Computed values

When rock-salt barium sulfide (+1% biaxial strain in the (001) plane) is calculated with DFT (PBE), the volume is 34.6 Å³/atom. In the lab, unstrained BaS (Fm-3m) shows a volume of 32.58 Å³/atom (diffraction).
We ran DFT (PBEsol) on zinc silicon nitride (R-3m) (+1.6% biaxial strain in the (0001) plane) and found that its volume is 8.7 Å³/atom.
We ran DFT-LDA on RuSiW (F-43m) and found that its volume is 15.7 Å³/atom.
When 6H-SiC (P63mc) is calculated with PET-OMAD-S (machine-learned potential), the volume is 10.3 Å³/atom. As measured, it has a volume of 10.36 Å³/atom (6-layer polytype, diffraction).